Calculations on CdHg3S2Te2 in Cmm2, no. 35 with MACE-MPA-0 (machine-learned potential) yield an average volume per atom of 31.8 Å³ per atom.
With PBEsol, we obtain for AlGaPAs in Pmc21 an average volume per atom of 21.5 Å³ per atom.
With PET-OMat-S (machine-learned potential), we obtain for Ni2GeSi in Pmn21 an average volume per atom of 12.9 Å³ per atom.
Calculations on CsCl-type CsAu in Pm-3m with PBE yield an average volume per atom of 41.8 Å³ per atom. In the lab, it shows a volume of 38.60 Å³/atom (293 K, diffraction).
With PBE, we obtain for KLaPdO3 in C2/m, no. 12 an average volume per atom of 16.6 Å³ per atom. As measured, KLaPdO3 (C2/m) has a volume of 15.97 Å³/atom (294 K, diffraction).
With PBE, we obtain for In2GaAlSb4 in Cm, no. 8 an average volume per atom of 33.3 Å³ per atom.
Calculations on CoS2 in Pa-3, no. 205 with PET-OMat-S (machine-learned potential) yield an average volume per atom of 14.0 Å³ per atom. In experiments on it, the volume is 14.16 Å³/atom (295 K, diffraction).
With PBE+D3(BJ), we obtain for ordered AlSb0.5P0.5 in P-4m2, no. 115 an average volume per atom of 24.4 Å³ per atom.
With LDA, we obtain for Li2Zn2AsP in P-4m2, no. 115 an average volume per atom of 15.4 Å³ per atom.
With PBE, we obtain for zinc-blende ZnSe in F-43m, no. 216 an average volume per atom of 23.5 Å³ per atom. As measured, ZnSe (F-43m) has a volume of 22.76 Å³/atom (diffraction).
With SevenNet-l3i5 (machine-learned potential), we obtain for Li2MnCoP2 in P-4m2, no. 115 an average volume per atom of 13.4 Å³ per atom.
With LDA, we obtain for 2H-SnS2 an average volume per atom of 21.6 Å³ per atom.
With SevenNet-l3i5 (machine-learned potential), we obtain for Bi2O2Se in I4/mmm, no. 139 an average volume per atom of 19.1 Å³ per atom. In the lab, it shows a volume of 18.49 Å³/atom (diffraction).
With CHGNet 0.3.0 (machine-learned potential), we obtain for ordered Si0.5Ge0.5 in R-3m, no. 166 an average volume per atom of 22.0 Å³ per atom.
Calculations on ordered Cd0.5Hg0.5S in R3m, no. 160 with PBEsol yield an average volume per atom of 25.0 Å³ per atom.
Calculations on InGaP2 in P3m1 with PET-OMat-S (machine-learned potential) yield an average volume per atom of 23.6 Å³ per atom.
With PET-OMat-S+D3(BJ) (machine-learned potential), we obtain for In2Al2P3As in Pm, no. 6 an average volume per atom of 23.4 Å³ per atom.
With PET-OMat-S (machine-learned potential), we obtain for CoAl2 in P-3m1, no. 164 an average volume per atom of 13.6 Å³ per atom.
Calculations on alpha-quartz GeO2 in P3221 with r2SCAN yield an average volume per atom of 13.6 Å³ per atom. Experimentally, GeO2 (P3221) has a volume of 13.53 Å³/atom (diffraction).
With PBE, we obtain for V4Co3Ni5Sn4 in P-43m, no. 215 an average volume per atom of 13.6 Å³ per atom.
Calculations on ordered Hf0.5Zr0.5Se2 in R-3m, no. 166 with PBE yield an average volume per atom of 22.2 Å³ per atom.
Calculations on Ta3Hf4TiSi8 in Pmm2 with PBE yield an average volume per atom of 16.8 Å³ per atom.
Calculations on Sn2CGe in R3m with PET-OMat-S (machine-learned potential) yield an average volume per atom of 22.8 Å³ per atom.
Calculations on IrCo2 in P-3m1, no. 164 with PBE yield an average volume per atom of 12.4 Å³ per atom.